Calculated properties

According to PBEsol, CuCoSi4 (space group R-3m) (under an applied pressure of 2 GPa) has an atomic volume of 13.3 Å^3/atom.
Experiment gives NbBr4 (C2/m) b = 7.182 Å (298 K, powder X-ray diffraction, on the paper's own axes). Experiment gives NbBr4 (orthorhombic) a density of 4.77 g/cm³ (X-ray density). At the r2SCAN+D3(BJ) level, niobium(IV) bromide (NbBr4) (space group C2/m) shows an a-axis length of 12.43 Å, a unit-cell edge length b of 7.162 Å, a unit-cell edge length c of 8.666 Å, a mass density of 4.748 g/cm³, a mean nearest-neighbor separation of 2.533 Å and a β angle of the conventional unit cell of 131.6 deg.
Experiment gives unstrained Si3N4 (β, P63/m) a = 7.61, c = 2.91 Å and a density of 3.1 g/cm³ (ceramic, hot-pressed). According to PBEsol, beta-trisilicon tetranitride ([0001] axis strained uniaxially by +0.75%) has an a-axis length of 7.616 Å, a unit-cell edge length c of 2.933 Å, a mass density of 3.162 g/cm³, a mean nearest-neighbor separation of 1.737 Å, a minimum first-shell distance around Si of 1.734 Å and a distance from silicon to the furthest atom in its first coordination sphere of 1.746 Å.
According to PBE+U, RhEuAs2 (space group Pnma) has an a-axis length of 21.27 Å, a unit-cell edge length b of 4.003 Å and a unit-cell edge length c of 4.105 Å.